First-principles data

- rhombohedral cesium bromide (CsBr7) (R-3m): HSEsol average volume per atom 59.1 A^3/atom
- Zr3Ti3CoZn2 (P-62m): DFT-PBE average volume per atom 17.9 A^3/atom
- monoclinic BaRu2O5Cl2 (C2): DFT-r2SCAN average volume per atom 17.4 A^3/atom
- LiCrO2 (Cmc21): DFT-r2SCAN average volume per atom 8.8 A^3/atom; vs experimental value: LiCrO2 (R-3m): volume = 8.76 Å³/atom (diffraction)